BaSr$_{2}$Sb$_{2}$ in Cmc2$_{1}$
functional: HSE06@PBE
calculated smallest direct gap: 1.141 eV

AgInCl4 in #12
functional: PBE+D3(BJ)
remark: doubtful
hole mass (harmonic mean over directions): 2.614 m_e

Cd$_{2}$Hg$_{2}$S$_{3}$Te in P3m1
functional: Stillinger-Weber (force field)
shear modulus (Hill average): 25.38 GPa
Young's modulus (Hill average): 66.54 GPa
elastic constant C11: 93.08 GPa
elastic constant C12: 43.02 GPa
elastic constant C13: 39.11 GPa
elastic constant C33: 99.53 GPa

chromium antimony trisulfide in P3m1
functional: rev-vdW-DF2
energy of formation: -0.36 eV/atom

ErNbS4 in I-4m2
functional: PBEsol
density of states within about 0.2 eV of the Fermi level: 3.426 states/eV per atom

KLiNb2O6 in R3
functional: LDA
energy of formation: -2.77 eV/atom

Co$_{5}$Ni$_{3}$SiGe$_{3}$ in P3m1, at a pressure of 12 GPa
functional: r2SCAN
calculated band gap: 0.00 eV

Hf$_{2}$VCN$_{2}$ in Immm, (001) plane strained biaxially by -2.4%
functional: PET-MAD-S 1.6 (machine-learned potential)
energy relative to the unstrained cell: 21.39 meV/atom
mean in-plane stress, positive in tension: -13.72 GPa

GaAlO3 in Cm, +2% biaxial strain in the (100) plane
functional: PBE
volume: 10.5 Å³/atom

Fe3Ni2 in P4/mmm, +2% biaxial strain in the (001) plane
functional: PBEsol
lattice constant a: 2.491 Å
lattice constant c: 17.76 Å
density: 8.589 g/cm³
mean distance to the nearest neighbour: 2.481 Å
shortest distance from Fe to its first shell of neighbours: 2.475 Å
longest distance from Fe to its first shell of neighbours: 2.578 Å

ordered Ta$_{0.5}$Nb$_{0.5}$P in Imm2, Imm2 atomic arrangement with 17% mixed pairs
functional: PET-OMAD-S (machine-learned potential)
bulk modulus: 189 GPa

KBiHf$_{2}$O$_{6}$ in Amm2, at a pressure of 15 GPa
functional: PBEsol
remark: doubtful
mean electron mass: 0.53 m_e

NbTiN2 in P4/mmm
functional: r2SCAN
elastic Debye temperature: 747.5 K

Bi2O2Se in I4/mmm
functional: PBE+D3(BJ)
volume: 18.8 Å³/atom
experiment: volume 18.49 Å³/atom (diffraction)

LuAlGa$_{2}$O$_{6}$ in Cm
functional: r2SCAN
remark: doubtful
hole mass (harmonic mean over directions): 1.002 m_e

CaCN2 in R-3m, +3% shear strain between [0001] and [1-100]
functional: PBE
calculated band gap: 3.59 eV

iron monoaluminide in Pm-3m, [001] axis strained uniaxially by -1%
functional: EAM (force field)
remark: without LO-TO splitting
top optical phonon: 270 cm-1

MnCoNi2 in Pmmm
functional: AM05
density of states within about 0.4 eV of the Fermi level: 1.291 states/eV per atom
largest spin moment on one atom: 2.826 μB

Sr$_{2}$SnPbO$_{6}$ in P4/mmm, at a pressure of 4 GPa
functional: r2SCAN
volume: 13.9 Å³/atom

Mn$_{6}$ZnGeC$_{2}$ in P4/mmm, [001] axis strained uniaxially by +0.5%
functional: PBE
calculated band gap: 0.00 eV

HfNb$_{3}$O$_{8}$ in Immm, (001) plane strained biaxially by -0.8%
functional: r2SCAN
density of states within about 0.4 eV of the Fermi level: 0.401 states/eV per atom
energy relative to the unstrained cell: 2.925 meV/atom
mean in-plane stress, positive in tension: -4.944 GPa

Ca$_{3}$SSe$_{2}$ in P-6m2, P-6m2 atomic arrangement with 19% mixed pairs
functional: PET-MAD-S 1.6+D3(BJ) (machine-learned potential)
energy of formation: -2.36 eV/atom

In$_{6}$As$_{5}$Sb in Pm, sheared by +4.5% between the [010] and [100] axes
functional: PBE0
remark: doubtful: the step to a band edge, which was taken from another method's bands, may not hold here
calculated band gap: 0.39 eV

ZnSn$_{3}$O$_{4}$ in I4mm, [001] axis strained uniaxially by +2%
functional: PBE+U+D3(BJ)-ATM
hole mass (harmonic mean over directions): 1.155 m_e
energy relative to the unstrained cell: 0.644 meV/atom
uniaxial stress, positive in tension: 0.570 GPa

TaSbO$_{5}$ in Pmma
functional: r2SCAN
mean electron mass: 0.50 m_e

SnSi7 in R3m, +2% biaxial strain in the (0001) plane, other dimensions held
functional: GFN1-xTB (tight binding)
energy relative to the unstrained cell: 9.718 meV/atom
mean in-plane stress, positive in tension: 3.132 GPa

PZT 50/50 in Pmm2, (001) plane strained biaxially by -0.75%
functional: SevenNet-0 (machine-learned potential)
volume: 14.5 Å³/atom

CaZn$_{2}$Sb$_{2}$ in P-3m1, at a pressure of 4 GPa
functional: PBEsol
density of states within about 0.2 eV of the Fermi level: 0.046 states/eV per atom

CoNiF$_{4}$ in P2$_{1}$/c, [010] axis strained uniaxially by -0.75%
functional: PBEsol
lattice constant a: 5.589 Å
lattice constant b: 4.607 Å
lattice constant c: 5.597 Å
density: 4.842 g/cm³
mean distance to the nearest neighbour: 1.984 Å
shortest distance from Ni to its first shell of neighbours: 1.990 Å

TiMoCo$_{4}$ in F-43m, [111] axis strained uniaxially by +1%
functional: EAM (force field)
volume: 13.1 Å³/atom

ScPb$_{2}$TaO$_{6}$ in Amm2
functional: PBEsol0
calculated band gap: 4.47 eV

ordered In$_{0.5}$Ga$_{0.5}$Bi in P4/mmm, (001) plane strained biaxially by +3%
functional: PET-OMat-S (machine-learned potential)
remark: doubtful: it relaxed to a cell whose proportions differ from the given one's by over 8%
volume: 29.1 Å³/atom